Calculated properties

1. HfTa2Nb2C5 (No. 166), -3% biaxial strain in the (0001) plane: GGA-PBEsol density of states within about 0.2 eV of the Fermi level 0.303 states/eV per atom
2. MgB2Br8 (No. 164), at 8 GPa: HSE06@PBE calculated band gap 2.65 eV
3. CoAgAl5 (No. 8): MACE-MPA-0 (machine-learned potential) energy of formation -0.13 eV per atom
4. Ba2ZrTiO6 (No. 123), -1.5% biaxial strain in the (001) plane: rigid-ion Morse (force field) energy relative to the unstrained cell 6.887 meV/atom, mean in-plane stress, positive in tension -5.518 GPa
5. Ag: optB88-vdW volume 17.8 Å³ per atom [experiment: volume = 17.06 Å³/atom (diffraction)]
6. Mn2FeNi3 (No. 47): MEAM (force field) volume 11.6 Å³ per atom
7. BN (No. 194): HSE03 calculated band gap 4.65 eV [experiment: band gap = 5.8 eV (hexagonal, 298 K)]
8. Rh2CoPtAl4 (P4/mmm): r²SCAN density 8.989 g/cm³, mean distance to the nearest neighbour 2.544 Å, lattice constant a 2.985 Å, lattice constant c 11.77 Å, mean distance from the Rh site to its 14 nearest neighbours 2.750 Å